Simulation summary

Calculations on MgMnSn in P4/nmm with AM05 yield a volume of 18.9 Å³ per atom.

Calculations on Sn9C in R3m with PBEsol yield a density of states within about 0.2 eV of the Fermi level of 0.234 states/eV per atom.

Calculations on L10 PtPd with HSE06 yield a calculated band gap of 0.00 eV.

With HSE06, we obtain for Ga5P4Sb in R3m (at p = 4.5 GPa) a volume of 20.9 Å³ per atom.

With r2SCAN, we obtain for Ga4AlP4As in Imm2 (-0.8% biaxial strain in the (010) plane) a static dielectric constant of 11.2.

With AM05, we obtain for silver (Ag) a volume of 16.8 Å³ per atom. In experiments on it, the volume is 17.05 Å³/atom (293 K, diffraction).

Calculations on Ge3S2BrCl in Cm with LDA yield a volume of 22.6 Å³ per atom.

With HSE06, we obtain for AuInSn in F-43m a density of states within about 0.2 eV of the Fermi level of 0.282 states/eV per atom and a mean Fermi velocity of 12.79 10⁵ m/s.

Calculations on RbKO2 in C2/c (uniaxial ε_[001] = +2.25%, ε_⊥ = 0) with PET-MAD-S 1.6+D3(BJ) (machine-learned potential) yield an energy relative to the unstrained cell of 1.442 meV/atom and a uniaxial stress, positive in tension of 0.971 GPa.

With PET-OMat-S (machine-learned potential), we obtain for Sr2Au2PAs in P-6m2 (remark: without LO-TO splitting) a highest zone-center phonon frequency of 171 cm⁻¹.

Calculations on CsYIn2I4Br2 in P1 (+1% uniaxial deformation along [001]) with r2SCAN (remark: doubtful: the differences between the cells may be largely numerical noise or rounding) yield an energy relative to the unstrained cell of 0.000 meV/atom.

With HSE06, we obtain for MgCdSnS3 in P3m1 ((11-20)-plane biaxial strain: +0.5%) a lattice constant a of 3.891 Å, a lattice constant c of 9.652 Å, a density of 4.635 g/cm³, a mean distance to the nearest neighbour of 2.714 Å, a shortest distance from Mg to its first shell of neighbours of 2.645 Å and a longest distance from Mg to its first shell of neighbours of 2.685 Å.

Calculations on K5H4Cl in Immm with HSE06 yield a calculated smallest direct gap of 4.731 eV.

Calculations on Y2CuAu in Fm-3m with MS-PBEl yield a volume of 22.1 Å³ per atom.

With PET-OMat-S+D3(BJ) (machine-learned potential), we obtain for alpha-carbon monoxide (at p = 1.5 GPa) (remark: without LO-TO splitting) a highest zone-center phonon frequency of 2143 cm⁻¹. Measurements on CO (P213) at ambient pressure find a highest zone-centre phonon of 2139 cm⁻¹ (Raman scattering).

Calculations on Al3B2As5 in I-4m2 with r2SCAN+rVV10 yield a formation energy of -0.23 eV per atom.